Relaxed structures from a DFT study of Pd on Al's site in LaAlO3 (R-3c)

They can include metastable forms and reference structures, such as a clean host or a free molecule. Learned potentials proposed many of the starting structures, and made any amorphous part.

A periodic cell (Al39La40O120Pd, charge +1), relaxed in r2SCAN:
200
Lattice="-2.6844 -4.6495 13.1107 8.0532 7.7492 8.7405 -13.4219 1.5498 4.3702" pbc="T T T"
Pd 0 0 0
La -5.378 0 3.283
O -2.864 -0.02 3.3
La 0 0 3.311
O -1.261 2.171 3.259
O 1.419 2.485 3.292
Al -2.687 1.547 4.369
Al -8.048 1.552 4.369
O -9.49 0.913 5.449
La -2.686 -1.552 5.471
O -6.798 0.638 5.472
O -1.423 0.637 5.464
O -4.112 0.925 5.466
O 1.259 0.91 5.456
O -7.901 3.101 5.466
La -5.369 3.101 5.464
O -2.519 3.104 5.451
La -0.003 3.098 5.469
O 2.845 3.096 5.466
Al -10.702 -0.018 6.581
Al -5.367 0.002 6.556
Al 0 0 6.558
Al -2.684 4.65 6.555
Al 2.676 4.643 6.552
O -9.294 -0.624 7.65
O -3.936 -0.634 7.637
O -0.157 1.548 7.649
O -10.903 1.552 7.635
La -2.686 1.552 7.642
O -9.318 3.741 7.644
O -3.947 3.729 7.635
O 1.416 3.739 7.643
O -1.266 4.01 7.649
O 4.099 4.005 7.648
La 5.307 6.179 7.637
O -6.62 -0.92 7.654
O -1.257 -0.916 7.654
O -5.53 1.548 7.653
La -8.041 1.555 7.655
O -6.632 4.012 7.651
Al -8.053 -1.55 8.741
Al -2.685 -1.548 8.741
Al -10.74 3.102 8.739
Al -5.363 3.099 8.737
Al 0 3.1 8.738
O -4.132 -2.175 9.813
O -13.269 0.004 9.826
La -10.739 0 9.84
O -7.888 -0.001 9.837
La -5.372 0.009 9.827
O -2.528 0 9.837
La 0.002 0.017 9.825
O -9.475 2.185 9.827
O -4.101 2.187 9.827
O 1.268 2.194 9.83
O -6.788 2.465 9.837
O -1.416 2.459 9.833
La -8.059 4.642 9.829
O -5.188 4.643 9.821
La -2.671 4.642 9.823
O 0.155 4.649 9.831
La 2.673 4.636 9.835
O -1.424 6.841 9.842
O 1.255 7.111 9.824
O -1.432 -2.467 9.851
O 3.924 6.824 9.851
O 6.537 7.197 9.865
Al -5.404 -3.081 10.9
Al -8.055 1.549 10.927
Al 2.685 1.55 10.925
Al -2.683 1.56 10.921
Al -5.366 6.159 10.898
Al 0.009 6.195 10.921
Al 5.335 6.176 10.952
O -3.917 -3.621 11.975
O -10.896 -1.554 12.024
O -0.166 -1.563 12.033
La -13.42 -1.548 12.01
La -8.066 -1.541 12.014
O -5.545 -1.539 12.005
La -2.67 -1.484 12.008
O -9.319 0.633 12.014
O -3.952 0.649 12.017
O 1.415 0.632 12.007
O -11.996 0.914 12.008
O -6.636 0.919 12.025
O -1.268 0.908 12.019
La -10.74 3.102 12.016
O -8.225 3.093 12.023
La -5.367 3.084 12.013
O -2.841 3.106 12.012
La 0.002 3.098 12.021
O 2.52 3.091 12.027
O -6.632 5.257 11.998
O -1.263 5.293 12.017
O 4.109 5.259 12.023
O -3.953 5.569 12.027
O 1.426 5.554 12.012
O -5.642 7.703 11.994
La -2.633 7.705 12.007
O -0.145 7.747 12.018
Al -10.739 0.006 13.109
Al -5.374 0.004 13.11
Al 0.004 0.006 13.113
Al -8.056 4.643 13.108
Al -2.679 4.646 13.112
Al 2.686 4.644 13.113
La -10.728 -3.099 14.197
O -7.908 -3.097 14.203
La -5.419 -3.055 14.214
O -2.41 -3.054 14.227
O -9.478 -0.905 14.209
O -4.099 -0.92 14.194
O -12.162 -0.609 14.198
O -6.79 -0.643 14.204
O -1.419 -0.609 14.224
O -5.211 1.544 14.209
La 2.686 1.55 14.205
O -10.573 1.56 14.194
La -8.055 1.552 14.201
La -2.685 1.564 14.208
O 0.172 1.557 14.198
O -6.785 3.741 14.202
O -1.417 3.731 14.196
O 3.944 3.736 14.213
O -9.468 4.019 14.214
O -4.1 3.999 14.205
O 1.265 4.017 14.207
La -5.382 6.133 14.214
O -7.886 6.213 14.188
O -2.507 6.188 14.217
La 0.013 6.191 14.209
O 2.843 6.204 14.197
O -4.135 8.271 14.246
Al -13.387 -1.526 15.269
Al -8.061 -1.545 15.3
Al -2.686 -1.509 15.323
Al -5.369 3.089 15.3
Al 0.002 3.1 15.295
O -14.589 -2.548 16.356
O -9.308 -2.462 16.398
O -11.977 -2.174 16.37
O -6.629 -2.191 16.38
La -10.726 0.014 16.386
O -8.208 0 16.391
La -5.381 0.008 16.399
O -2.865 0.007 16.4
La 0.006 0.007 16.392
O -6.636 2.191 16.388
O -1.265 2.184 16.384
O -9.32 2.456 16.392
O -3.951 2.463 16.394
O 1.422 2.465 16.395
La -8.055 4.634 16.395
O -5.525 4.649 16.385
La -2.68 4.641 16.396
O 5.216 4.646 16.395
O -0.164 4.651 16.385
La 2.685 4.65 16.381
O -3.921 6.825 16.409
O -6.621 7.117 16.369
Al -8.053 1.55 17.483
Al 2.687 1.548 17.482
Al -2.689 1.55 17.484
Al -5.367 6.198 17.48
La -13.358 -1.527 18.585
O -12.151 0.645 18.573
O -6.787 0.64 18.572
O -1.421 0.637 18.57
O -9.468 0.911 18.578
O -4.106 0.921 18.586
O 1.266 0.909 18.577
O -7.895 3.101 18.573
La -5.366 3.098 18.581
O -2.522 3.102 18.568
La -0.011 3.094 18.566
O 2.85 3.098 18.586
O -4.117 5.284 18.585
O 1.241 5.274 18.572
O -6.795 5.565 18.567
O -1.433 5.57 18.568
Al -10.729 0.007 19.669
Al -8.053 4.65 19.663
Al -2.685 4.648 19.665
O -1.254 4.012 20.749
O -5.534 1.545 20.771
La -2.683 1.548 20.756
O -0.151 1.55 20.755
O -10.898 1.553 20.756
La -8.05 1.551 20.752
O -9.312 3.739 20.765
O -3.941 3.724 20.755
O 1.437 3.737 20.773
O -6.63 4.012 20.758
Al -5.366 3.102 21.852
Al -0.005 3.098 21.853
O -9.471 2.164 22.929
La -8.053 4.65 22.91
O -5.189 4.669 22.921
O -6.792 2.478 22.962

A periodic cell (Al39La40O120Pd, charge -3), relaxed in r2SCAN:
200
Lattice="-2.6844 -4.6495 13.1107 8.0532 7.7492 8.7405 -13.4219 1.5498 4.3702" pbc="T T T"
La 0.001 -0.001 2.999
La -5.368 0.005 3.264
O -2.897 -0.022 3.345
O -1.268 2.197 3.291
O 1.436 2.533 3.338
Al -8.018 1.569 4.347
Al -2.679 1.554 4.375
La -2.653 -1.531 5.442
O -9.442 0.925 5.429
La -5.362 3.107 5.446
La 0.001 3.073 5.443
O -6.786 0.633 5.463
O -1.443 0.65 5.49
O 1.268 0.915 5.463
O -4.117 0.956 5.479
O -7.872 3.109 5.464
O -2.515 3.115 5.453
O 2.855 3.09 5.491
Al -5.365 0.012 6.547
Al -0.003 0.003 6.521
Al -2.684 4.646 6.549
Al 2.686 4.654 6.552
O -6.622 -0.921 7.626
O -9.284 -0.603 7.638
O -3.936 -0.618 7.628
O -10.871 1.569 7.646
La -8.056 1.576 7.63
La -2.676 1.554 7.639
O -0.158 1.557 7.636
O -3.95 3.714 7.612
O 1.406 3.747 7.638
O -6.634 4.023 7.636
O -1.27 4.012 7.646
O -1.254 -0.908 7.653
O -5.551 1.554 7.651
O -9.303 3.758 7.663
O 4.089 4.032 7.656
La 5.432 6.257 7.702
Al -2.685 -1.532 8.744
Al -10.743 3.106 8.745
Al -5.37 3.098 8.724
Al -0.005 3.104 8.73
O -1.414 -2.455 9.844
O -4.136 -2.173 9.785
La -10.77 0.019 9.812
O -7.875 0.002 9.834
La -5.37 0.019 9.83
O -2.524 0.012 9.817
La -0.014 0.006 9.833
O -9.476 2.172 9.816
O -4.102 2.192 9.821
O 1.262 2.196 9.819
O -6.8 2.483 9.839
O -1.418 2.458 9.822
La -8.076 4.65 9.836
O -5.172 4.644 9.755
O 0.155 4.649 9.826
La -2.674 4.651 9.842
La 2.68 4.654 9.805
O -1.425 6.829 9.825
O 3.889 6.825 9.83
O 1.239 7.108 9.812
O -13.278 -0.021 9.851
O 6.503 7.103 9.927
Al -5.468 -3.027 10.883
Al -2.68 1.533 10.921
Al -8.074 1.555 10.927
Al 2.685 1.568 10.916
Al -5.388 6.088 10.884
Al -0.008 6.207 10.92
Al 5.336 6.18 10.936
O -5.726 -1.381 11.872
O -6.694 5.033 11.868
O -10.917 -1.559 12.009
La -8.101 -1.557 12.014
La -13.416 -1.539 12.001
O -0.063 -1.462 11.958
O -9.334 0.6 11.998
O -3.958 0.639 12.002
O 1.445 0.691 12.021
O -11.996 0.922 11.987
O -1.245 0.931 12.01
La -10.768 3.103 12.006
O -8.343 3.056 12.042
La -5.343 3.079 12.022
O -2.813 3.069 12.015
La 0.003 3.101 12.007
O 2.52 3.116 12.007
O -1.239 5.271 12.015
O 4.107 5.262 11.993
O -3.919 5.456 11.97
O 1.43 5.572 12.005
O -0.14 7.755 12.005
La -2.673 -1.644 12.075
O -6.666 1.012 12.057
La -2.759 7.792 12.071
O -4.291 -3.352 12.178
O -5.723 7.255 12.185
Al -10.745 0.006 13.091
Al -5.403 0.015 13.085
Al 0.022 0.021 13.098
Al -8.07 4.623 13.081
Al -2.671 4.628 13.1
Al 2.691 4.657 13.092
O -12.172 -0.6 14.125
O -7.923 -3.098 14.197
La -5.33 -3.138 14.212
O -9.495 -0.911 14.217
O -4.136 -0.899 14.174
O -6.815 -0.617 14.195
O -1.398 -0.572 14.214
O -5.205 1.547 14.206
La -2.691 1.544 14.176
O -10.582 1.561 14.188
La -8.061 1.556 14.182
O 0.198 1.569 14.195
La 2.687 1.558 14.191
O -6.802 3.714 14.193
O -1.411 3.699 14.175
O 3.947 3.741 14.175
O -9.484 4.027 14.214
O -4.09 3.99 14.207
O 1.272 4.036 14.2
O -2.471 6.147 14.222
O -7.891 6.169 14.175
La 0.005 6.214 14.175
O 2.869 6.213 14.182
La -5.354 6.253 14.209
O -2.468 -2.975 14.292
O -4.026 8.271 14.293
Al -8.042 -1.553 15.291
Al -13.314 -1.5 15.256
Al -2.682 -1.509 15.311
Al -5.368 3.098 15.286
Al -0.002 3.107 15.282
Al -2.646 7.729 15.309
O -11.753 -2.105 16.243
La -8.035 4.651 16.349
O -0.196 4.665 16.349
O 5.218 4.671 16.341
O -9.215 -2.484 16.433
O -6.609 -2.162 16.387
La -10.722 0.04 16.387
O -8.204 0.007 16.386
La -5.378 -0.003 16.364
O -2.875 0.014 16.376
La 0.014 0.007 16.375
O -6.631 2.182 16.376
O -1.266 2.178 16.368
O -9.31 2.471 16.375
O -3.951 2.456 16.389
O 1.413 2.49 16.392
O -5.524 4.624 16.401
La -2.693 4.629 16.375
La 2.673 4.668 16.366
O -6.631 7.078 16.391
O -3.892 6.795 16.459
O -14.17 -2.355 16.559
Al -2.688 1.545 17.47
Al -8.047 1.557 17.466
Al 2.673 1.555 17.483
Al -5.366 6.193 17.483
Al -0.011 6.208 17.46
O -1.425 0.622 18.547
O -7.896 3.105 18.544
O 1.226 5.262 18.49
La -13.467 -1.559 18.586
O -12.142 0.657 18.567
O -6.785 0.651 18.566
O -9.464 0.926 18.567
O -4.104 0.922 18.581
O 1.249 0.91 18.551
La -5.372 3.093 18.565
O -2.522 3.096 18.555
La -0.003 3.088 18.575
O 2.83 3.113 18.578
O -4.133 5.261 18.594
O -6.796 5.556 18.556
O -1.448 5.575 18.552
Al -8.056 4.655 19.606
Al -10.741 0.009 19.656
Al -2.704 4.642 19.656
La -8.06 1.537 20.746
O -10.903 1.572 20.734
O -0.202 1.552 20.737
O -9.339 3.748 20.706
O -3.964 3.706 20.739
O 1.295 3.773 20.693
O -6.634 3.99 20.714
O -5.546 1.532 20.767
La -2.694 1.547 20.754
O -1.315 4.005 20.752
Al -0.029 3.105 21.833
Al -5.37 3.088 21.858
La -8.057 4.652 22.735
O -9.472 2.17 22.896
La -2.678 4.638 22.941
O -5.197 4.665 22.902
O -6.8 2.452 22.954
Pd -8.039 4.643 25.209

A periodic cell (Al39La40O120Pd, charge -2, atomic moments summing to 1 μB), relaxed in r2SCAN:
200
Lattice="-2.6844 -4.6495 13.1107 8.0532 7.7492 8.7405 -13.4219 1.5498 4.3702" pbc="T T T"
La -0.008 0.001 3.087
La -5.354 0.017 3.276
O -1.252 2.183 3.314
O 1.443 2.534 3.327
O -2.898 -0.034 3.378
Al -8.01 1.581 4.358
Al -2.682 1.557 4.377
O -9.457 0.94 5.418
O 1.253 0.916 5.445
La -2.655 -1.533 5.455
O -6.796 0.643 5.49
O -1.448 0.651 5.51
O -4.132 0.985 5.478
O -7.873 3.116 5.468
La -5.356 3.121 5.459
O -2.518 3.128 5.452
La -0.004 3.079 5.452
O 2.84 3.088 5.489
Al 0.004 0.003 6.533
Al -5.357 0.019 6.553
Al 2.673 4.646 6.55
O -6.595 -0.931 7.65
O -9.265 -0.595 7.631
O -3.899 -0.599 7.599
O -10.885 1.568 7.629
La -8.051 1.579 7.641
La -2.672 1.564 7.641
O -0.143 1.56 7.645
O -3.944 3.71 7.622
O 1.407 3.756 7.649
O -6.627 4.029 7.649
O 4.084 3.997 7.648
O -1.227 -0.916 7.681
O -5.547 1.548 7.674
O -9.3 3.757 7.666
O -1.269 4.018 7.651
La 5.306 6.21 7.684
Al -8.053 -1.537 8.732
Al -2.684 -1.529 8.74
Al -10.746 3.105 8.74
Al -5.362 3.102 8.736
Al -0.004 3.113 8.736
O -4.181 -2.14 9.721
O -13.282 -0.008 9.84
La -10.758 0.012 9.818
O -7.867 0.008 9.824
La -5.359 0.017 9.835
O -2.518 0.007 9.835
La -0.001 0.032 9.834
O -9.482 2.178 9.828
O -4.101 2.188 9.837
O 1.266 2.212 9.834
O -1.416 2.465 9.823
La -8.077 4.634 9.831
La 2.678 4.639 9.826
O -5.136 4.656 9.765
O 0.148 4.661 9.83
O 1.225 7.122 9.797
O -1.464 -2.475 9.88
O -6.797 2.494 9.854
La -2.666 4.654 9.851
O -1.443 6.845 9.856
O 3.869 6.813 9.864
O 6.473 7.154 9.965
Al -5.413 -3.058 10.871
Al -8.066 1.54 10.929
Al -2.672 1.546 10.927
Al 2.696 1.57 10.924
Al -5.409 6.09 10.899
Al 0.003 6.213 10.923
Al 5.329 6.182 10.953
O -4.02 -3.53 11.911
O -0.062 -1.423 11.942
O -6.692 4.973 11.858
O -10.903 -1.57 12.028
La -8.053 -1.557 12.021
La -13.42 -1.546 12.009
O -5.582 -1.493 11.968
O -9.309 0.577 12.003
O -3.927 0.637 12.029
O 1.461 0.701 12.035
O -11.974 0.923 11.976
O -6.632 0.939 12.022
O -1.237 0.958 12.018
La -10.763 3.104 12.015
La -5.347 3.058 12.023
O -2.824 3.104 12.009
La 0.009 3.117 12.02
O 2.537 3.116 12.022
O -1.241 5.293 12.025
O 4.119 5.25 12.015
O -3.934 5.543 12.014
O 1.441 5.57 11.995
La -2.648 7.798 12.03
O -0.117 7.764 12.012
La -2.635 -1.603 12.077
O -8.329 3.014 12.077
O -5.937 7.22 12.175
Al -10.733 0.004 13.091
Al -5.374 0.002 13.103
Al 0.032 0.039 13.101
Al -8.066 4.605 13.09
Al -2.674 4.651 13.111
Al 2.697 4.661 13.104
O -12.183 -0.588 14.119
La -10.717 -3.09 14.198
O -7.912 -3.093 14.194
La -5.276 -3.133 14.158
O -9.493 -0.904 14.238
O -4.127 -0.885 14.215
O -6.809 -0.616 14.189
O -1.398 -0.568 14.209
La -8.056 1.546 14.195
O -10.583 1.564 14.189
O -5.214 1.555 14.203
La -2.684 1.559 14.189
O 0.202 1.574 14.201
La 2.698 1.563 14.197
O -6.8 3.726 14.217
O -1.408 3.705 14.181
O 3.946 3.75 14.211
O -9.481 4.028 14.221
O -4.093 3.999 14.211
O 1.268 4.041 14.198
O -7.902 6.176 14.17
La -5.377 6.21 14.204
O -2.45 6.153 14.237
La 0.018 6.218 14.19
O 2.865 6.226 14.179
O -2.5 -2.963 14.301
O -4.038 8.241 14.268
Al -8.025 -1.554 15.296
Al -13.318 -1.477 15.256
Al -2.68 -1.502 15.329
Al -5.364 3.097 15.299
Al 0.005 3.11 15.289
Al -2.637 7.727 15.302
O -11.782 -2.108 16.262
O -9.212 -2.477 16.44
O -6.583 -2.176 16.358
La -10.709 0.041 16.392
O -8.181 0.003 16.401
La -5.375 -0.008 16.38
O -2.862 0.016 16.399
La 0.016 0.012 16.38
O -6.618 2.186 16.396
O -1.257 2.184 16.383
O -9.298 2.463 16.378
O -3.943 2.456 16.39
O 1.425 2.484 16.383
La -8.033 4.649 16.37
O -5.514 4.629 16.411
La -2.684 4.638 16.378
O -0.173 4.664 16.369
La 2.692 4.662 16.367
O 5.23 4.659 16.382
O -6.623 7.075 16.383
O -14.247 -2.256 16.543
O -3.888 6.806 16.451
Al 2.678 1.546 17.476
Al -8.037 1.56 17.482
Al -2.687 1.553 17.483
Al -5.362 6.198 17.486
O -1.447 5.586 18.548
La -13.459 -1.533 18.593
O -1.429 0.632 18.567
O -12.143 0.653 18.565
O -6.781 0.663 18.588
O -9.462 0.927 18.57
O -4.108 0.942 18.599
O 1.247 0.904 18.555
O -7.896 3.114 18.565
La -5.369 3.101 18.577
O -2.517 3.108 18.56
La -0.005 3.092 18.566
O 2.83 3.096 18.557
O -4.129 5.273 18.605
O 1.216 5.266 18.559
O -6.791 5.555 18.57
Al -10.735 0.013 19.66
Al -5.369 0.007 19.673
Al -8.048 4.659 19.651
Al -2.689 4.651 19.66
O -10.904 1.576 20.722
O -0.168 1.556 20.745
O -1.263 4.01 20.73
O -5.557 1.539 20.808
La -2.687 1.549 20.755
La -8.061 1.557 20.762
O -3.945 3.706 20.754
O -9.312 3.752 20.755
O 1.402 3.758 20.761
O -6.633 4.006 20.758
Al -5.377 3.109 21.874
Al -0.015 3.111 21.851
O -9.485 2.135 22.879
La -8.082 4.675 22.869
O -5.19 4.678 22.927
O -6.833 2.524 23.012
Pd -7.909 4.44 25.738

A periodic cell (Al39La40O120Pd, atomic moments summing to 1 μB), relaxed in r2SCAN:
200
Lattice="-2.6844 -4.6495 13.1107 8.0532 7.7492 8.7405 -13.4219 1.5498 4.3702" pbc="T T T"
Pd 0 0 0
O -1.294 2.186 3.249
La -5.379 0.004 3.283
O -2.899 -0.018 3.316
La -0.007 0.019 3.282
O 1.404 2.539 3.384
Al -8.05 1.552 4.371
Al -2.689 1.553 4.377
O -6.76 0.641 5.432
O -1.394 0.644 5.434
La -2.679 -1.549 5.467
O -9.443 0.905 5.492
O -4.081 0.933 5.511
O 1.289 0.904 5.495
O -7.871 3.1 5.468
La -5.367 3.098 5.467
O -2.501 3.11 5.455
La 0.001 3.101 5.472
O 2.884 3.084 5.5
Al -10.708 -0.016 6.578
Al -5.366 0.004 6.556
Al -0.001 -0.001 6.557
Al -2.685 4.649 6.555
Al 2.683 4.643 6.558
O -6.654 -0.917 7.612
O -1.291 -0.907 7.618
La -2.686 1.549 7.648
O -10.939 1.572 7.624
O -9.34 3.742 7.621
O -3.969 3.722 7.606
O 1.396 3.74 7.626
La 5.333 6.18 7.637
O -9.333 -0.616 7.698
O -3.968 -0.636 7.674
O -5.559 1.549 7.655
O -0.174 1.548 7.65
La -8.047 1.553 7.652
O -6.656 4.016 7.679
O -1.285 4.01 7.675
O 4.078 4.015 7.689
Al -2.684 -1.551 8.745
Al -8.053 -1.55 8.741
Al -10.741 3.109 8.749
Al -5.364 3.094 8.738
Al -0.001 3.099 8.741
O -1.393 -2.46 9.801
O -4.099 -2.182 9.845
O -13.251 0.002 9.83
La -10.746 -0.001 9.839
O -7.853 -0.01 9.841
La -5.364 0.001 9.831
O -2.506 -0.004 9.84
La 0 0.008 9.834
O -9.452 2.168 9.788
O -4.081 2.174 9.801
O 1.286 2.193 9.809
La -8.059 4.634 9.832
O -5.151 4.628 9.815
La -2.669 4.643 9.825
O 0.173 4.648 9.833
La 2.677 4.645 9.833
O -1.394 6.839 9.805
O 3.955 6.828 9.814
O -6.769 2.466 9.87
O -1.397 2.457 9.856
O 1.284 7.108 9.859
O 6.58 7.183 9.959
Al -5.399 -3.084 10.903
Al -8.06 1.541 10.927
Al 2.684 1.549 10.926
Al -2.681 1.552 10.924
Al -5.378 6.134 10.882
Al 0.006 6.197 10.923
Al 5.339 6.18 10.95
O -6.667 5.182 11.943
O -5.703 7.582 11.923
O -4.009 -3.603 12.048
O -10.929 -1.561 12.03
O -0.202 -1.56 12.041
La -8.068 -1.548 12.017
O -5.583 -1.521 11.993
La -2.68 -1.519 12.04
O -9.349 0.616 11.977
O -3.97 0.644 11.994
O 1.4 0.62 11.977
O -12.028 0.904 12.044
O -1.279 0.917 12.043
La -10.751 3.094 12.021
O -8.279 3.071 12.033
La -5.364 3.081 12.014
O -2.855 3.099 12.011
La 0 3.101 12.021
O 2.495 3.088 12.033
O -1.283 5.293 11.989
O 4.078 5.258 11.977
O -3.964 5.551 12.047
O 1.4 5.557 12.044
La -2.665 7.715 12.005
O -0.173 7.749 12.017
O -6.662 0.927 12.059
Al -10.74 0.001 13.111
Al -5.377 0.007 13.113
Al 0.006 0.016 13.118
Al -8.059 4.633 13.103
Al -2.676 4.642 13.109
Al 2.687 4.648 13.111
O -7.881 -3.1 14.205
La -5.388 -3.065 14.216
O -9.453 -0.908 14.177
O -4.088 -0.9 14.174
O -12.13 -0.609 14.244
O -6.77 -0.643 14.232
La -8.054 1.548 14.201
O -10.548 1.561 14.189
O -5.198 1.551 14.21
La -2.689 1.572 14.208
O 0.226 1.577 14.19
La 2.698 1.554 14.202
O -6.775 3.732 14.179
O -1.39 3.723 14.163
O 3.975 3.745 14.177
O -9.454 4.029 14.245
O -4.083 4.005 14.227
O 1.296 4.033 14.244
O -7.852 6.209 14.18
La -5.373 6.166 14.181
O -2.471 6.171 14.228
La 0.016 6.198 14.204
O 2.877 6.21 14.191
O -4.045 8.252 14.174
O -2.35 -2.933 14.298
O -1.386 -0.532 14.279
Al -13.392 -1.531 15.272
Al -8.059 -1.548 15.298
Al -2.675 -1.485 15.34
Al -5.372 3.098 15.298
Al 0.007 3.108 15.295
O -14.633 -2.534 16.263
O -9.337 -2.458 16.363
O -12.008 -2.179 16.408
O -6.66 -2.19 16.417
La -10.731 0.004 16.388
O -8.227 0 16.389
La -5.385 0.006 16.397
O -2.902 0.022 16.406
La 0.009 0.017 16.394
O -6.656 2.193 16.366
O -1.284 2.183 16.352
O -9.339 2.456 16.413
O -3.973 2.475 16.421
O 1.398 2.482 16.433
La -8.051 4.641 16.387
La -2.691 4.648 16.39
O 5.197 4.648 16.391
O -5.548 4.653 16.382
O -0.201 4.659 16.381
La 2.691 4.652 16.384
O -3.955 6.831 16.377
O -6.661 7.11 16.421
Al 2.687 1.54 17.473
Al -8.053 1.55 17.481
Al -2.689 1.555 17.484
Al -5.369 6.201 17.476
O -12.132 0.634 18.533
O -6.769 0.639 18.547
O -1.397 0.633 18.543
O -4.085 5.285 18.547
O 1.279 5.265 18.524
La -13.386 -1.532 18.584
O -9.449 0.908 18.596
O -4.084 0.928 18.615
O 1.288 0.907 18.602
O -7.88 3.101 18.572
La -5.368 3.1 18.573
O -2.495 3.101 18.567
La -0.004 3.095 18.57
O 2.886 3.078 18.597
O -6.762 5.556 18.604
O -1.401 5.567 18.608
Al -10.736 0.006 19.664
Al -2.688 4.646 19.665
Al -8.053 4.651 19.665
La -8.054 1.548 20.75
O -10.937 1.564 20.723
O -9.343 3.745 20.726
O -3.973 3.717 20.71
O 1.39 3.745 20.73
O -5.552 1.54 20.766
O -0.182 1.55 20.754
La -2.686 1.551 20.756
O -6.659 4.005 20.787
O -1.293 4.009 20.789
La -5.375 6.199 20.754
Al -5.365 3.096 21.844
Al -0.004 3.097 21.851
O -9.457 2.111 22.837
La -8.048 4.633 22.94
La -2.675 4.645 22.938
O -5.154 4.667 22.905
O -6.76 2.464 22.972

A periodic cell (Al15La16O48Pd, charge -3), relaxed in r2SCAN with forces of up to 0.18 eV/Å left:
80
Lattice="-5.3688 3.0997 8.7405 -5.3688 -3.0997 -8.7405 0 -6.1993 8.7405" pbc="T T T"
La -5.391 -3.059 -5.514
Al -5.365 -6.166 -4.378
O -6.649 -2.36 -3.392
O -5.242 -4.63 -3.289
O -3.97 -2.269 -3.172
Al -5.369 -3.097 -2.186
O -6.781 -3.884 -1.198
La -8.076 -1.501 -1.119
O -5.517 -1.531 -1.116
La -2.636 -1.481 -1.092
La -5.378 -6.424 -1.013
O -4.078 -3.797 -0.993
Al -8.049 -4.623 -0.016
Al -2.693 -4.618 -0.009
Al -5.355 -0.008 0.019
O -3.919 -0.809 0.916
O -8.724 -0.654 0.871
O -6.66 -5.47 0.953
La -5.351 -3.1 1.029
O -2.498 -3.052 1.079
O -5.138 -7.586 1.154
O -7.87 -3.144 1.157
O -3.948 -5.257 1.253
O -6.392 -0.857 1.343
O -1.553 -0.415 1.566
Al -5.374 -6.15 2.208
Al -7.963 -1.557 2.217
Al -2.76 -1.546 2.241
O -4.163 -2.422 3.097
O -9.491 -2.314 3.114
O -6.81 -7.043 3.155
O -8.253 0.037 3.232
La -8.077 -4.663 3.262
La -2.661 -4.662 3.272
O -5.608 -4.647 3.288
La -5.369 0.017 3.285
O -1.463 -2.314 3.421
O -4.096 -6.843 3.452
O -6.836 -2.285 3.513
O -3 -0.076 3.46
Al -5.37 -3.108 4.374
Al -8.056 1.536 4.353
Al -2.711 1.543 4.375
O -6.702 0.525 5.19
O -3.92 -3.96 5.261
O -9.246 -3.834 5.257
O -7.857 -6.17 5.419
La -5.373 -6.229 5.469
O -2.512 -6.234 5.474
O -5.131 -1.596 5.482
La -8.115 -1.523 5.478
La -2.647 -1.523 5.491
O -6.572 -3.84 5.647
O -1.241 -3.834 5.569
O -3.96 0.856 5.598
Al -8.022 -4.62 6.532
Al -2.717 -4.625 6.524
Al -5.387 -0.044 6.486
O -5.765 1.564 7.178
O -9.429 -5.365 7.371
O -4.18 -5.416 7.476
O -6.766 -0.867 7.515
O -2.908 -3.015 7.572
O -1.557 -5.26 7.744
O -8.204 -3.071 7.655
La -5.38 -3.105 7.679
O -6.796 -5.395 7.816
O -4.106 -0.661 7.781
Pd -5.33 2.198 9.13
O -6.649 -2.377 9.725
La -2.634 -4.655 9.783
La -8.125 -4.647 9.807
O -5.21 -4.65 9.838
O -3.963 -2.296 9.935
La -5.371 -0.166 9.885
Al -5.372 -3.139 10.941
O -6.791 -3.91 11.9
O -5.502 -1.548 12.012
O -4.103 -3.812 12.146
La -5.36 -3.065 14.274

A periodic cell (Al15La16O48Pd, charge -3), relaxed in r2SCAN with forces of up to 0.47 eV/Å left:
80
Lattice="-5.3688 3.0997 8.7405 -5.3688 -3.0997 -8.7405 0 -6.1993 8.7405" pbc="T T T"
La -5.374 -3.07 -5.596
Al -5.35 -6.181 -4.323
Al -8.047 -1.556 -4.339
O -5.228 -4.618 -3.269
O -6.708 -2.375 -3.255
O -4.001 -2.213 -3.167
Al -5.337 -3.105 -2.156
O -6.669 -3.961 -1.105
La -8.019 -1.527 -1.084
La -5.332 -6.345 -0.999
O -3.99 -3.778 -1.01
O -5.47 -1.55 -1.042
La -2.731 -1.502 -0.934
Al -8.046 -4.618 0.012
O -6.732 -5.479 1.078
O -7.883 -3.079 1.123
La -5.367 -3.123 1.113
O -2.495 -3.072 1.098
O -6.787 -0.61 1.103
O -5.179 -7.589 1.169
O -4.017 -5.231 1.219
O -4.184 -0.936 1.19
O -1.617 -0.523 1.289
O -9.387 -0.841 1.4
Al -5.35 -6.154 2.243
Al -8.004 -1.555 2.268
Al -2.706 -1.57 2.266
O -6.693 -7.102 3.249
La -8.043 -4.692 3.312
O -5.566 -4.655 3.326
La -2.627 -4.7 3.32
O -3.913 -2.554 3.291
O -6.574 -2.167 3.294
O -1.219 -2.215 3.287
O -8.265 0.025 3.297
La -5.346 0.036 3.255
O -3.992 -6.829 3.4
O -9.24 -2.537 3.371
O -2.886 -0.074 3.45
Al -5.334 -3.107 4.4
Al -8.013 1.507 4.394
O -6.717 0.313 5.122
O -7.848 -6.145 5.417
O -1.427 -3.712 5.449
La -5.322 -6.251 5.5
O -2.496 -6.211 5.455
O -4.103 -4.085 5.469
O -9.456 -3.95 5.529
O -6.768 -3.686 5.491
La -8.094 -1.552 5.481
O -5.065 -1.621 5.505
La -2.623 -1.517 5.511
O -4.023 0.921 5.562
Al -5.387 -0.058 6.47
Al -7.974 -4.609 6.566
Al -2.687 -4.638 6.552
O -6.073 1.547 6.91
O -9.138 -5.454 7.632
O -6.534 -5.278 7.617
O -1.333 -5.127 7.634
O -2.892 -3.034 7.632
O -6.654 -0.917 7.595
O -3.941 -5.551 7.684
O -8.158 -3.075 7.71
La -5.357 -3.072 7.685
O -4.002 -0.636 7.711
Pd -5.204 2.148 8.516
Al -5.361 -6.175 8.779
Al -8.02 -1.534 8.768
La -8.185 -4.73 9.815
La -2.559 -4.652 9.779
O -5.178 -4.632 9.842
O -6.702 -2.394 9.842
O -4.028 -2.212 9.91
La -5.326 -0.073 9.938
Al -5.353 -3.131 10.953
O -6.678 -3.989 11.978
O -3.985 -3.79 12.079
O -5.475 -1.581 12.088
La -5.318 -3.038 14.294
